Computed values

## Cu2HgSiSeTe3 (Cm, monoclinic)
HSE06 results
average volume per atom: 26.8 Å^3/atom

## BaZn2AsSb (P4/nmm, tetragonal)
PET-OMAD-S (machine-learned potential) results
average volume per atom: 23.6 Å^3/atom

## Hf2GeN (P63/mmc)
PET-MAD-S 1.6 (machine-learned potential) results
average volume per atom: 15.4 Å^3/atom

## Hf2Sn3S9Se (Cm, monoclinic)
PET-MAD-S 1.6+D3(BJ) (machine-learned potential) results
average volume per atom: 23.1 Å^3/atom

## KUO3 (Pm-3m)
r2SCAN results
average volume per atom: 15.9 Å^3/atom

## Pd2In (Pnma, orthorhombic)
r2SCAN+SOC results
average volume per atom: 16.5 Å^3/atom

## CuZrF6 (C2/m, monoclinic)
HSE06 results
remark: doubtful
average volume per atom: 16.5 Å^3/atom

## NpTe (Pm-3m)
PET-OMat-S (machine-learned potential) results
average volume per atom: 27.1 Å^3/atom

## Nb2Au (Fmmm)
PBEsol results
average volume per atom: 17.1 Å^3/atom

## Cs2KAu3C6 (C2/m, monoclinic)
PBEsol results
remark: doubtful: it relaxed to a cell whose proportions differ from the given one's by over 8%
average volume per atom: 27.2 Å^3/atom

## ordered Mg0.75Cd0.25TiN2 (P1, triclinic)
HSE06 results
average volume per atom: 12.7 Å^3/atom

## ordered Mg0.5Hg0.5S (Pmn21, orthorhombic)
mBEEF results
average volume per atom: 24.3 Å^3/atom

## In3Ga2N2Sb3 (C2, monoclinic)
r2SCAN results
average volume per atom: 23.4 Å^3/atom

## AgCu2I2Br2 (Cmm2, orthorhombic)
PET-OMat-S (machine-learned potential) results
average volume per atom: 30.5 Å^3/atom

## Ti3NbAl6Pt6 (Pmm2, orthorhombic)
PBEsol results
average volume per atom: 15.2 Å^3/atom

## RbK2Br3 (P1, triclinic)
MS0 results
average volume per atom: 38.6 Å^3/atom

## Sc2VAsO8 (I-4m2)
r2SCAN results
average volume per atom: 11.7 Å^3/atom

## Ba2Pt6AlP (R-3m)
r2SCAN results
average volume per atom: 21.1 Å^3/atom

## Na2HgF4 (C2/m)
PBEsol results
average volume per atom: 15.0 Å^3/atom

## AlGe2Sb (I-42d, tetragonal)
HSE06 results
average volume per atom: 26.5 Å^3/atom

## ordered ZrSe0.5S0.5 (Pc, monoclinic)
GFN1-xTB (tight binding) results
average volume per atom: 20.9 Å^3/atom

## Fe3Pt2Ni2 (P-1, triclinic)
MACE-MPA-0 (machine-learned potential) results
average volume per atom: 13.0 Å^3/atom

## Ti3NbNiCu3 (Pmm2, orthorhombic)
r2SCAN results
average volume per atom: 14.2 Å^3/atom

## Pb3ZrTiSnO9 (Cm)
PBEsol results
average volume per atom: 13.6 Å^3/atom

## WPt3 (I4/mmm, tetragonal)
EAM (force field) results
average volume per atom: 15.9 Å^3/atom

## Ca2Ag8BiSb (P-4m2, tetragonal)
PET-MAD-S 1.6 (machine-learned potential) results
average volume per atom: 21.1 Å^3/atom

## W5Al6 (Cmmm)
r2SCAN results
average volume per atom: 15.1 Å^3/atom

## V6MoMn (P4/mmm)
r2SCAN+rVV10 results
average volume per atom: 13.0 Å^3/atom

## PdPt3Te5Se3 (R3, rhombohedral)
r2SCAN results
average volume per atom: 22.8 Å^3/atom

## Co4CuAg5Al4 (P-1, triclinic)
MACE-MPA-0 (machine-learned potential) results
average volume per atom: 14.3 Å^3/atom

## Ca3Al2Si2 (Immm, orthorhombic)
PBEsol results
average volume per atom: 23.8 Å^3/atom
experiment: volume = 23.85 Å³/atom (diffraction)

## In3PAs2 (Pm, monoclinic)
PET-OMat-S (machine-learned potential) results
average volume per atom: 28.6 Å^3/atom